## ZrS3 [#11]
DD-r2SCANH with spin-orbit coupling results
theoretical energy gap: 2.3 eV
experimental value: optical gap 2.0 eV (rounded literature value)

## K2VAsO5 [Pm], start: r²SCAN
GW (G₀W₀@r2SCAN) results
theoretical energy gap: 3.5 eV

## LaTh2C2 [P-3m1]
r2SCAN+rVV10 results
net spin moment: 0.2 μ_B/atom

## ZnAl3ZrN5 [P3m1]
HSE06 hybrid DFT results
theoretical energy gap: 1.3 eV

## LiScSnO4 [#74]
r2SCAN meta-GGA results
enthalpy of formation: -2.6 eV per atom

## K3Ba3CrAs4 [#186]
r2SCAN meta-GGA results
volume: 34 Å³ per atom

## Fe2Se3 [#63]
r2SCAN meta-GGA results
net spin moment: 0.0 μ_B/atom

## La2Pt7 [#166], NM calculation
r2SCAN meta-GGA results
shear modulus: 62 GPa
Young's modulus: 166 GPa

## Cs2NaCuH6 [I4/mmm]
r2SCAN meta-GGA results
volume: 19 Å³ per atom

## CuFe2Sn2O6(OH)4 [#14]
PBE0 results
volume: 9 Å³ per atom

## RbFeBrCl2 [#72]
r2SCAN meta-GGA results
maximum on-site magnetic moment: 3.45 μB
volume magnetization μ0M: 0.00 T
energy by which FM order is favored over the best competing order: -88.7 meV per magnetic atom

## CsAgCd2Te3 [Ama2]
r2SCAN+rVV10 results
ρ: 5.52 g/cm³
cohesive energy (E_coh): 2.61 eV per atom

## Ba3PbS [R-3]
DFT (PBE) results
ρ: 4.66 g/cm³
formation energy with respect to competing phases: 170 meV/atom
cohesive energy (E_coh): 3.35 eV per atom
density of states at the Fermi level: 0.25 per eV per atom

## RaBiO3 [Imma]
r2SCAN meta-GGA results
volume: 17 Å³ per atom

## TiNi2Rh [#123]
r2SCAN meta-GGA results
net spin moment: 0.2 μ_B/atom

## ZrCrH8 [#82]
r2SCAN meta-GGA results
net spin moment: 0.0 μ_B/atom